Simulation summary

Q: What does PET-OMat, harmonic, on a structure that the potential relaxed and DFT didn't give for fluorite-type strontium fluoride (remark: without LO-TO splitting)?
A: The highest phonon wavenumber at q = 0 (without LO–TO splitting) is 271 cm^-1.
Experimentally, SrF2 (Fm-3m) has a highest zone-centre phonon of 383 cm⁻¹ (fluorite, 300 K).

Q: What does rVV10 give for MnIrSn in F-43m?
A: The lattice constant a is 6.191 Å.
As measured, it has a = 6.182 Å (diffraction).

Task: estimate the RPBE result for gamma-indium monoselenide in R3m, No. 160 (remark: it relaxed far from the starting structure).
Answer: formation energy -0.5 eV per atom
Experiment gives it a formation enthalpy of -118 kJ/mol (at 298 K).

Task: estimate the OFR2 result for sellaite (magnesium fluoride).
Answer: elastic constant C33 203 GPa, elastic constant C44 55.7 GPa and elastic constant C66 101 GPa
In experiments on it, the C33 is 205.3 GPa (298 K, ultrasonic pulse superposition), the C44 is 55.2 GPa (single crystal, 298 K, ultrasonic pulse) and the C66 is 95.6 GPa (single crystal, 300 K).

Q: What does rev-vdW-DF2 give for cubic BiPdLa in F-43m, No. 216?
A: The lattice constant a is 6.906 Å.
Measurements on BiPdLa (F-43m) find a = 6.82 Å.

Task: estimate the revPBE result for WCl6 in R-3 (remark: it relaxed far from the starting structure).
Answer: lattice constant a 8.126 Å and c 20.447 Å
Experimentally, it has a = 6.09, c = 16.68 Å (α).

Task: estimate the r²SCANh result for α-ThSi2-type lanthanum disilicide in I4_1/amd, No. 141.
Answer: calculated bandgap energy 0.0 eV
Measurements on it find a band gap of 0 eV (tetragonal, a metal, no gap).

Task: estimate the B3LYP result for orthorhombic Tb2Ba3P4S16 in Pbcn, No. 60 (at the r²SCAN equilibrium geometry) (remark: 4f levels left out).
Answer: calculated min. direct gap 3.80 eV

Q: What does PBE+D3 give for cubic sodium chlorate?
A: The electronic part of the relative permittivity (ε_el) is 2.40.
Experimentally, it has an electronic permittivity of 2.26 (square of refractive index, labelled sodium D line).

Q: What does DFT (PBEsol) give for cubic cobalt(II,III) oxide?
A: The formation energy is -1.1 eV per atom.
Experiment gives it a formation enthalpy of -891 kJ/mol (298 K).

Q: What does r²SCAN+D3 give for sodalite-type WAl6Ca4O16 in I-43m, No. 217 (remark: D3 may have made this false)?
A: The volume per atom is 15 A^3/atom.
In the lab, WAl6Ca4O16 (I-43m) shows a volume of 14.85 Å³/atom (diffraction).

Task: estimate the r2SCAN meta-GGA result for pyrite iron disulfide in Pa-3, No. 205.
Answer: ε_s 18
When it is measured, the static permittivity is 24.11.

Q: What does r2SCAN meta-GGA give for antifluorite sodium selenide in Fm-3m, No. 225?
A: The E_coh is 2.84 eV per atom.
As measured, it has a cohesive energy of 2.72 eV per atom (heats of formation).

Q: What does AM05 give for B2 PtSc?
A: The formation energy is -1.2 eV per atom.
Experiment gives it a formation enthalpy of -209.6 kJ/mol, or -1.086 eV/atom.

Task: estimate the SCAN result for orthorhombic calcium silicon nitride (CaSiN2) in Pbca, No. 61.
Answer: calculated min. direct gap 4.01 eV
Measurements on CaSiN2 (Pbca) find an optical gap of 4.16 eV (orthorhombic, powder, diffuse reflection spectrum).

Task: estimate the OFR2 result for B1 lead telluride.
Answer: longitudinal velocity of sound 3.13 km/s, transverse sound velocity 1.82 km/s and Debye temperature 176 K
In the lab, it shows a longitudinal speed of sound of 2900 m/s (NaCl type), a transverse speed of sound of 1600 m/s (NaCl type) and a Debye temperature of 130 K (calorimetric).

Q: What does r2SCAN meta-GGA give for cubic scandium fluoride (ScF3) in Pm-3m, No. 221?
A: The volume per atom is 16 A^3/atom.
When it is measured, the volume is 16.15 Å³/atom (300 K, diffraction).

Task: estimate the BEEF-vdW result for cubic barium zirconate.
Answer: formation energy -3.3 eV per atom
In the lab, it shows a formation enthalpy of -1780 kJ/mol (cubic perovskite, powder, 298.15 K, emf third-law analysis combined with binary oxide data).

Task: estimate the rev-vdW-DF2 result for ferroelectric lithium niobate.
Answer: elastic constant C33 230 GPa, elastic constant C44 59.3 GPa and elastic constant C66 69.1 GPa
Measurements on LiNbO3 (R3c) find a C33 of 245 GPa (trigonal, single crystal, 298 K), a C44 of 60 GPa (single crystal) and a C66 of 72.8 GPa (single crystal).

Q: What does HSE06+D3 give for K3SmAs2S8 in C2/c?
A: The formation energy is -1.1 eV per atom.

Q: What does SCAN give for perovskite potassium zinc fluoride?
A: The formation energy is -2.8 eV per atom.

Task: estimate the revPBE result for CsNO3 in P31 (remark: it relaxed far from the starting structure).
Answer: lattice constant a 11.953 Å and c 8.030 Å
As measured, it has a = 10.95, c = 7.8 Å (diffraction).

Task: estimate the evGW0 result for delta-yttrium sulfide (at the r²SCAN equilibrium geometry).
Answer: calculated min. direct gap 3.08 eV
As measured, it has a band gap of 2.58 eV (monoclinic).

Task: estimate the r²SCAN0 result for orthorhombic SnGa2GeS6 in Fdd2, No. 43.
Answer: calculated bandgap energy 3.0 eV

Task: estimate the vdW-DF2 result for ScOs2 in P63/mmc.
Answer: total magnetic moment per atom 0.0 μ_B/atom

Task: estimate the SCAN result for orthorhombic sodium metasilicate (Na2SiO3) in Cmc2_1, No. 36.
Answer: volume per atom 13 A^3/atom
In the lab, Na2SiO3 (Cmc21) shows a volume of 12.58 Å³/atom (diffraction).

Task: estimate the r2SCAN meta-GGA result for trigonal Bi2Cs3I6Cl3 in P-3m1, No. 164.
Answer: formation energy -1.3 eV per atom

Q: What does HSEsol give for Mg4Nb2O9 in P-3c1?
A: The volume per atom is 11 A^3/atom.
Experiment gives it a volume of 10.79 Å³/atom (diffraction).

Q: What does RPBE give for Nb2CAs MAX phase?
A: The longitudinal velocity of sound is 6.75 km/s, the transverse sound velocity is 3.89 km/s and the Debye temperature is 522 K.
In experiments on it, the Debye temperature is 520 K (211 MAX phase, calorimetric).

Task: estimate the r2SCAN meta-GGA result for GdMnO3 in Pnma.
Answer: E_coh 6.13 eV per atom

Q: What does r²SCAN+rVV10 give for diopside (calcium magnesium metasilicate) in C2/c, No. 15?
A: The ε_s is 8.
Measurements on it find a static permittivity of 8.6 (diopside).

Task: estimate the LAK result for spinel zinc thiochromite in Fd-3m, No. 227.
Answer: lattice constant a 10.134 Å
As measured, it has a = 9.974 Å (kalininite).